Simulation summary

| Compound | Symmetry | Case | Method | Remark | Result | experiment |
|---|---|---|---|---|---|---|
| hexagonal niobium nitride (NbN) | P63/mmc, no. 194 | lattice parameters set to HfN values | LDA (VWN) | doubtful | mean magnitude of the group velocity on the Fermi surface 4.849 10⁵ m/s | - |
| orthorhombic Fe3Ni2 | Fmmm, no. 69 | biaxially strained by +1% in the (001) plane | DFT-PBEsol | - | density of states N(E) averaged over approximately EF ± 0.2 eV 1.048 states/eV per atom; largest local spin magnetic moment μ_spin 2.439 μ_B; strain energy per atom 1.948 meV/atom; direction-averaged in-plane stress σip (positive for tension) 2.940 GPa | unstrained Fe0.6Ni0.4 (alloy, Fm-3m): ordered moment = 2.44 μB (polycrystal, for Fe, 298 K, disordered, neutron scattering) |
| orthorhombic CoNiGeSi | Pmmm, no. 47 | under an applied pressure of 12 GPa | DFT (LDA) | - | density of states N(E) averaged over approximately EF ± 0.2 eV 0.535 states/eV per atom; mean magnitude of the group velocity on the Fermi surface 4.819 10⁵ m/s | - |
| orthorhombic barium manganese fluoride (BaMnF4) | Cmc21, no. 36 | - | DFT-PBE | - | net magnetic moment μ 0.83 μB per atom | - |
| hexagonal ordered Si0.5Ge0.5 | P63/mmc, no. 194 | - | PET-OMat-S (machine-learned potential) | - | V/N 21.9 Å3/atom | - |
| TiSiC2 | P63mc | - | DFT-PBE | - | V/N 11.8 Å3/atom | - |
| tetragonal CsAg4Se3 | P4/mmm, no. 123 | - | PET-OMAD-S (machine-learned potential) | - | incompressibility 34 GPa | - |
| hexagonal HfMo2N3 | P-6m2, no. 187 | - | DFT-PBEsol | - | computed bandgap energy 0.00 eV | - |
| cubic copper(I) oxide (Cu2O) | Pn-3m, no. 224 | - | WC | - | incompressibility 131 GPa | bulk modulus = 105.7 GPa (Cu2O type, 293 K, adiabatic, Hill average from single-crystal elastic constants, ultrasonic pulse) |
| tetragonal Be3MgO4 | I-42m, no. 121 | - | r2SCAN+rVV10 | - | electron effective mass m* 0.48 mₑ | - |
| niobium dioxide (NbO2) | - | two-dimensional crystal, uniaxial strain εxx = +1.6%, x ∥ shortest lattice vector | DFT-PBEsol | doubtful: the cells may differ in a second way, such as a distortion that only some of them made, so their differences needn't come from the stated change | vacuum work function 7.07 eV | - |
| Zn3FeBr8 | - | sheet | hybrid DFT (HSE06) | - | largest local spin magnetic moment μ_spin 3.635 μ_B | - |
| cubic MgAg2Al | Fm-3m, no. 225 | - | DFT-PBE | - | V/N 17.3 Å3/atom | - |
| trigonal CdZn5S6 | P3m1, no. 156 | - | PET-OMAD-S (machine-learned potential) | - | incompressibility 71 GPa | - |
| hexagonal Ag2GaBC2 | P-6m2, no. 187 | - | DFT (LDA) | - | density of states N(E) averaged over approximately EF ± 0.2 eV 0.240 states/eV per atom | - |
| rhombohedral Ti3W3Ru7 | R3m, no. 160 | biaxially strained by +2.4% in the (0001) plane | DFT-PBEsol | - | length of lattice vector a 5.135 angstrom; c 25.88 angstrom; density 11.82 g/cm³; mean nearest-neighbour distance 2.577 angstrom; minimum distance from W to its nearest neighbors 2.596 angstrom; d_max from W to its first coordination shell 3.243 angstrom | - |
| monoclinic AgH4InO4 | P2/m, no. 10 | - | PBE+D3(BJ) | doubtful | reciprocal of the direction-averaged inverse hole effective mass 2.783 mₑ | - |
| ZrHf3O8 | C222 | - | WC | doubtful | reciprocal of the direction-averaged inverse hole effective mass 1.851 mₑ | - |
| CuAu-ordered Al0.5Ga0.5N | - | biaxially strained by -1% in the (001) plane | PET-MAD-S 1.6+D3(BJ) (machine-learned potential) | - | frequency of the lowest Γ-point optical mode (negative values denote imaginary frequencies) 261.1 cm^-1 | - |
| LiAgF2 | R-3m | - | DFT-PBE | - | computed minimum direct band gap 3.047 eV | - |
| cubic MoNiSi | F-43m, no. 216 | - | DFT (r2SCAN) | - | density of states N(E) averaged over approximately EF ± 0.2 eV 0.444 states/eV per atom; mean magnitude of the group velocity on the Fermi surface 1.840 10⁵ m/s; spin polarization near EF 33.74 %; largest local spin magnetic moment μ_spin 1.321 μ_B | - |
| Sr3GaNbO7 | I4mm | - | hybrid DFT (HSE06) | - | computed minimum direct band gap 2.231 eV | - |
| rhombohedral GeGa2Se4 | R-3m, no. 166 | - | rev-vdW-DF2 | - | V/N 22.2 Å3/atom | - |
| trigonal Cu2ZrP2 | P-3m1, no. 164 | +1.2% [0001] uniaxial strain | DFT-PBE | - | density of states N(E) averaged over approximately EF ± 0.2 eV 0.148 states/eV per atom | - |
| orthorhombic Ag12Sn3Sb | Pmm2, no. 25 | +1.6% [001] uniaxial strain | DFT (r2SCAN) | - | density of states N(E) averaged over approximately EF ± 0.4 eV 0.253 states/eV per atom; strain energy per atom 0.847 meV/atom; σ_uniaxial (tensile > 0) 0.868 GPa | - |
| tetragonal Co2ZrSi2 | I4/mmm, no. 139 | - | DFT (r2SCAN) | - | density of states N(E) averaged over approximately EF ± 0.2 eV 0.426 states/eV per atom | - |
| tetragonal Fe5Co4Pd | P4/mmm, no. 123 | biaxially strained by +2% in the (001) plane | DFT-PBE | - | largest local spin magnetic moment μ_spin 2.907 μ_B; strain energy per atom 4.560 meV/atom; direction-averaged in-plane stress σip (positive for tension) 3.065 GPa | - |
| hexagonal ordered W0.75Mo0.25S2 | P-6m2, no. 187 | under an applied pressure of 6 GPa | DFT-PBEsol | - | computed minimum direct band gap 1.626 eV | W0.75Mo0.25S2 (alloy, P63/mmc): band gap = 2.27 eV (1 layer, 300 K, scanning tunnelling spectroscopy) |
| orthorhombic CsNbWO6 | Imma, no. 74 | - | r2SCANh | - | computed minimum direct band gap 4.091 eV | - |
| monoclinic GeAs2S2Te2 | Cm, no. 8 | under an applied pressure of 4 GPa | DFT-PBEsol | - | ΔV/V0 -10.53 % | - |
| rhombohedral TaWCo3Cu | R3m, no. 160 | - | DFT (r2SCAN) | doubtful: it includes the strain energy of another functional's geometry | formation enthalpy 0.17 eV/atom | - |
| ilmenite-type manganese metastannate | R-3, no. 148 | - | LAK | doubtful: it includes the strain energy of another functional's geometry | formation enthalpy -2.02 eV/atom | - |